Formula & Space group & System & Theory & Remark & Volume [Å³/atom] & experiment \\
\hline
C$_{2}$I$_{4}$O$_{2}$Pt$_{2}$ & C2/c & - & rVV10 & - & 28 & - \\
BiIn$_{2}$Ni$_{3}$ & P6/mmm & - & MACE-MPA-0 (machine-learned potential) & - & 18 & - \\
InFe$_{6}$Sb & P4/mmm & ε$_{biax}$ = +3.6% in the (001) plane & HSE12 & doubtful & 15 & - \\
Mo$_{2}$TiSe$_{2}$Te$_{4}$ & P$\bar{6}$m2 & - & r2SCAN+rVV10 & - & 25 & - \\
WZn7 & I4/mmm & - & DFT (PBEsol) & - & 14 & - \\
C10H10AuN2S8 & #2 & - & r2SCAN+D3(BJ) & - & 13 & volume = 13.30 Å³/atom (150 K, diffraction) \\
GeSb$_{2}$Se$_{4}$ & I$\bar{4}$m2 & - & vdW-DF3-opt1 & - & 26 & - \\
Pd$_{3}$ScCd$_{2}$ & P4/mmm & - & PET-OMat-S (machine-learned potential) & - & 18 & - \\
Cu$_{4}$Pt$_{5}$Rh & P4/mmm & - & DFT (r2SCAN) & - & 14 & - \\
V$_{2}$W$_{2}$S$_{5}$Te$_{3}$ & P3m1 & - & rev-vdW-DF2 & - & 20 & - \\
FeCoV & P4/nmm & - & MACE-MPA-0 (machine-learned potential) & - & 12 & - \\
xenon difluoride (XeF$_{2}$) & I4/mmm & +0.75% strain applied along the [001] axis & HSE06+D3 & - & 23 & - \\
Hg4Se3Te & R3m & - & DFT (r2SCAN) & - & 31 & - \\
Ag$_{4}$Pt$_{4}$ScY$_{3}$ & Cm & +1.2% strain applied along the [100] axis & hybrid DFT (HSE06) & - & 20 & - \\
In$_{3}$P$_{2}$As & Immm & - & DFT (PBEsol) & - & 21 & - \\
carbon tetraiodide (CI$_{4}$) & I$\bar{4}$2m & +1.6% strain applied along the [110] axis & rev-vdW-DF2 & - & 36 & - \\